compound & symmetry & case & expt. & method & result \\
\hline
SrCa3Ti4O12 & Pm & - & - & r2SCAN with the gap of HSE06, with independent particles & maximum principal long-wavelength index of refraction 2.22; Wemple–DiDomenico oscillator energy 7.4 eV \\
RbAg2Sc3Te6 & C2/m & - & - & HSE & HSE06 maximum zone-center phonon frequency without the non-analytical term correction 245 cm-1 \\
tetragonal OsAl$_{3}$ & No. 136 & temperature: 300, mass of: Os, mass: 21.6 & - & Boltzmann equation in the hybrid HSE06, with Os's mass set to 21.6 & κ$_{C}$/(κ$_{P}$ + κ$_{C}$) at room temperature (phonon BTE, HSE06, mass substitution on one element) 2.45 %; proportion of heat-carrying phonon scattering due to 4-phonon interactions at room temperature (Peierls-Boltzmann equation, HSE06 hybrid functional, one element assigned a different mass) 4.2 %; MFP above which phonons carry half of the heat at room temperature (HSE06 Boltzmann transport, mass of one element altered) 123.7 nm; a-axis lattice thermal conductivity at room temperature (BTE, HSE06, atomic mass of one element modified) 13.67 W/mK; κ$_{L}$ along b at room temperature (BTE, HSE06, one element's mass modified) 13.67 W/mK; c-axis κ$_{L}$ at room temperature (HSE06, phonon BTE, one element's mass modified) 13.16 W/mK \\
orthorhombic indium oxide hydroxide & No. 31 & - & - & Boltzmann equation in r2SCAN & Wigner coherence term as a fraction of the total lattice thermal conductivity at room temperature (r2SCAN, Boltzmann transport) 0.79 %; κ$_{ph}$ anisotropy ratio (max/min, 300 K, r2SCAN-BTE) 1.72; smallest principal value of the lattice thermal conductivity tensor at room temperature from the Boltzmann transport equation with r²SCAN 13.10 W/mK; mean fractional phonon linewidth at room temperature from r²SCAN Boltzmann transport calculations 1.35 %; mean κ$_{lat}$ at room temperature obtained by solving the phonon Boltzmann equation with r2SCAN force constants 17.25 W/mK \\
tetragonal Zr$_{6}$Sn$_{2}$O & No. 128 & (201) face & - & GGA-PBEsol & surface energy γ 1.65 J m⁻² \\
orthorhombic SrRhGe$_{2}$ & No. 63 & (150) face & - & r²SCAN & surface energy γ 0.84 J m⁻² \\
trigonal YbMg$_{2}$Bi$_{2}$ & No. 164 & - & volume = 29.57 Å³/atom (173 K, diffraction) & r²SCAN & volume 29.7 Å³ per atom \\
tetragonal MgIr$_{2}$Si$_{2}$ & No. 139 & - & - & r²SCAN & net spin moment 0.00 μB per atom \\